| formula | symmetry | case | theory | result | experiment |
|---|---|---|---|---|---|
| KBaAu2 | Fm-3m | wavelength: 633, thickness: 10 | GGA-PBEsol | lowest plasma energy E_p over electric-field directions 3.98 eV; intermediate principal plasma energy normalized to the largest 1; width of the transparency window above the lowest plasmon 0.00 eV; R at 633 nm 11 %; LSPR quality factor −ε′/ε″ (λ = 633 nm) 0.00; perceptual lightness L* 53 | - |
| titanium disulfide | R-3m | - | r²SCAN+D4 with independent particles and HSE06's gap | polarization-dependent absorption edge shift 0.44 eV | - |
| calcium nickel nitride | P4/mmm | compare: structure | GGA-PBEsol | V_PBEsol 14.50 A^3/atom; PBEsol formation energy -0.713 eV/atom | CaNiN (P42/mmc): volume = 14.98 Å³/atom (diffraction) |
| defect chalcopyrite cadmium gallium telluride | I-4 | - | r²SCAN | fixed-lattice temperature coefficient of the bandgap dE_g/dT around 300 K using r2SCAN phonons -0.532 meV/K | - |